DFT results

| Formula | Symmetry | System | experiment | Method | Mean atomic volume [A^3/atom] |
|---|---|---|---|---|---|
| VTaO4 (vanadium tantalum oxide) | P-4m2 | at 4.5 GPa | - | PET-OMat-S (machine-learned potential) | 10.1 |
| Gd2Mo2O7 | Fd-3m | -0.5% uniaxial strain along [001] | - | DFT-PBEsol | 12.4 |
| Li4Ag2Mn2O7 (lithium silver manganese oxide) | C2 | - | - | PBE+U | 10.6 |
| CoNi7Al8 intermetallic | Pmmm | (001)-plane biaxial strain: -0.5% | - | EAM (force field) | 11.4 |
| PbSi2 | P3m1 | - | - | DFT-PBEsol | 26.0 |
| Hf4S7Se | P3m1 | (0001)-plane biaxial strain: -2.25% | - | MACE-MPA-0+D3(BJ) (machine-learned potential) | 21.1 |
| Ta2Nb4C3 (tantalum niobium carbide) | C2/m | C2/m ordered phase, 50% dissimilar pairs | - | DFT-PBEsol | 13.7 |
| Si3CO8 | C2 | (001)-plane biaxial strain: -0.75% | - | DFT-PBEsol | 11.5 |
| chalcopyrite CuInSe2 | - | (100)-plane biaxial strain: +1.6% | unstrained CuInSe2 (I-42d): volume 24.26 Å³/atom (diffraction) | PET-OMat-S (machine-learned potential) | 25.6 |
| RhPt2Al | P3m1 | at 10 GPa | - | MACE-MPA-0 (machine-learned potential) | 14.3 |
| GeSi2 | Imm2 | - | - | DFT (r2SCAN) | 20.9 |
| SnSSe | Cm | (100)-plane biaxial strain: +1.2% | - | PBE+D3(BJ) | 24.4 |
| NbW2MoSe8 (niobium tungsten molybdenum selenide) | P-6m2 | (0001)-plane biaxial strain: -3% | - | PBE+D3(BJ) | 19.2 |
| NaMnO2 (sodium manganese oxide) | P-1 | - | NaMnO2 (C2/m): volume 10.70 Å³/atom (diffraction) | DFT-PBEsol | 10.7 |
| Ag2InGaTe4 (silver indium gallium telluride) | Fmm2 | - | - | SevenNet-l3i5 (machine-learned potential) | 33.5 |
| Si2GeSn | P3m1 | - | - | DFT-PBEsol | 23.6 |
| 21R-SiC | - | uniaxial strain ∥ [1-100]: +1.5% | unstrained SiC (P3m1): volume 10.33 Å³/atom (diffraction) | DFT-PBEsol | 10.5 |
| InGaAlP3 (indium gallium aluminum phosphide) | Cm | - | - | MACE-MPA-0 (machine-learned potential) | 22.7 |
| GdGaGe (gadolinium gallium germanide) | P-6m2 | - | - | DFT-PBE | 21.4 |
| CaPd2Si2 | I4/mmm | - | - | DFT-PBEsol | 17.1 |
| Zr2AlC MAX phase | P63/mmc | - | - | DFT (r2SCAN) | 17.4 |
| Ge7Se6Te | C2/m | at 3 GPa | - | DFT-PBEsol | 21.1 |
| SiGe | Cm | - | - | DFT-PBEsol | 21.3 |
| bcc Nb | - | at 4 GPa | Nb (Im-3m) at ambient pressure: volume 18.07 Å³/atom (diffraction) | SevenNet-l3i5 (machine-learned potential) | 17.9 |